Q: What does MACE-MPA-0+D3(BJ) (machine-learned potential) give for neutral v<sub>S</sub> (site 1 of 8) in Hf<sub>2</sub>ZrTiS<sub>8</sub> (space group P3m1) (vs. pure elements, 36 atoms/cell)?
A: The formation enthalpy is 2.95 eV.

Task: estimate the PBEsol result for Lu substituting for Y in Y3Ge5 (space group P-62c) (1 in 12).
Answer: substitution energy 0.37 eV

Q: What does HSEsol give for neutral Ni<sub>Co</sub> in CoNi<sub>2</sub>Cu<sub>5</sub> (space group Pm) (32 atoms per supercell)?
A: The density of states within about 0.4 eV of the Fermi energy is 0.255 states/eV per atom, the near-E<sub>F</sub> spin polarization is -16.23 %, the net spin magnetic moment per cell is 13.17 μB and the maximum spin magnetic moment on a single atom is 2.199 μB.

Task: estimate the HSE06 result for a LaAuZn<sub>2</sub>Ge(100) slab (space group I4mm) (slab thickness = 6.3 Å).
Answer: theoretical E<sub>g</sub> 0.00 eV

Task: estimate the PET-MAD-S 1.6 (machine-learned potential) result for Pd<sub>Nb</sub> in CuAu-type NbIr (1 out of 16).
Answer: substitution energy 0.49 eV

Task: estimate the LDA result for Re<sub>Sc</sub> in NaCl-type scandium monoselenide (12.5% Re-doped).
Answer: density of states within about 0.4 eV of the Fermi energy 0.499 states/eV per atom

Q: What does HSE06 give for a FeBi<sub>2</sub>HfO<sub>6</sub>(010) slab (space group P2<sub>1</sub>/c) (slab thickness = 6.0 Å)?
A: The average nearest-neighbor distance is 2.005 Å, the film thickness (nucleus to nucleus) is 4.906 Å and the shortest interatomic contact is 1.915 Å.

Task: estimate the r2SCAN result for a Pb<sub>2</sub>CdSnTe<sub>4</sub>(110) slab (space group P4mm) (slab thickness = 9.5 Å).
Answer: surface energy σ 0.22 J/m2

Task: estimate the HSE06 result for a neutral Mo vacancy in Sc2MoO6 (space group P42/mnm) (36-atom cell, from the pure elements) (remark: doubtful: it includes the strain energy of another functional's geometry).
Answer: formation enthalpy 13.66 eV

Task: estimate the LDA result for a CsCl-type ScZn(110) slab (slab thickness = 9.3 Å).
Answer: WF 3.30 eV

Q: What does HSE06 give for Sb substituting for Se in K2Sc2Bi2Se (space group I4/mmm) (1 in 5)?
A: The density of states within about 0.4 eV of the Fermi energy is 0.195 states/eV per atom.

Q: What does HSE06 give for a Sc<sub>3</sub>S<sub>2</sub>(11-20) slab (space group R-3m) (slab thickness = 3.6 Å) (remark: doubtful: it includes the strain energy of another functional's geometry)?
A: The surface energy σ is 1.20 J/m2.

Q: What does SevenNet-0+D3(BJ) (machine-learned potential) give for Tl2O2ClBr (space group Pmm2)?
A: The volume is 23.4 Å³ per atom.

Q: What does PBEsol give for a (010)-cut slab of gadolinium monosilicide (GdSi) (thickness ≈ 8 Å, Ti substituted for the outermost Gd)?
A: The density of states within about 0.2 eV of the Fermi energy is 0.851 states/eV per atom, the near-E<sub>F</sub> spin polarization is -7.15 % and the maximum spin magnetic moment on a single atom is 7.015 μB.

Task: estimate the HSE06 result for Pt substituting for W in scheelite SrWO4 (space group I41/a) (10% Pt).
Answer: theoretical widest DOS gap near the Fermi level E<sub>F</sub> 2.610 eV and theoretical HOMO-LUMO gap 2.610 eV

Q: What does r2SCAN+D3(BJ)-ATM+SOC give for a Rb<sub>2</sub>NaIrBr<sub>6</sub>(11-20) slab (space group P-3m1) (slab thickness = 11.0 Å) (remark: doubtful: it includes the strain energy of another functional's geometry)?
A: The surface energy σ is 0.20 J/m2.

Task: estimate the r2SCAN result for a VNb<sub>2</sub>TaO<sub>8</sub>(010) slab (space group Imm2) (slab thickness = 6.8 Å) (remark: not the ground state).
Answer: net magnetization 0.17 μB per atom

Task: estimate the PBEsol result for neutral Sb<sub>Al</sub> (next to 2 P and 2 Sb) in Al<sub>5</sub>PSb<sub>4</sub> (space group Imm2) (vs. pure elements, 70 atoms/cell).
Answer: formation enthalpy 1.23 eV

Q: What does r2SCAN give for TaPtGe (space group P2<sub>1</sub>/m)?
A: The a is 4.259 Å, the cell length b is 3.518 Å, the unit cell dimension c is 6.593 Å, the volumetric mass density is 15.35 g/cm³, the average nearest-neighbor distance is 2.566 Å and the average distance between Ge and its 11 nearest neighbours is 2.824 Å.

Q: What does PBEsol give for As<sub>Si</sub> (next to 4 C) in disilicon carbide (Si<sub>2</sub>C) (space group I-4m2) (1 out of 20)?
A: The substitution energy is 2.95 eV.

Q: What does HSE06+D3(BJ) give for NbS2 (space group Cm)?
A: The theoretical E<sub>g</sub> is 0.00 eV.
Measurements on NbS2 (P63/mmc) find a band gap of 0 eV (a metal, no gap).

Task: estimate the PBEsol result for Cd<sub>Al</sub> (site 2 of 4) in ScIn<sub>3</sub>Al<sub>4</sub>N<sub>8</sub> (space group P3m1) (8.33% Cd-doped).
Answer: theoretical widest DOS gap near the Fermi level E<sub>F</sub> 1.043 eV and theoretical HOMO-LUMO gap 0.000 eV

Q: What does PBEsol give for a Ti<sub>5</sub>TaCo<sub>4</sub>(110) slab (space group P4/mmm) (slab thickness = 8.3 Å)?
A: The WF is 4.15 eV.

Q: What does LDA give for a neutral Mg interstitial in Mg2Cd2Zn3S7 (space group P1) (28-atom cell, from the pure elements) (remark: doubtful: it includes the strain energy of another functional's geometry)?
A: The formation enthalpy is 1.19 eV.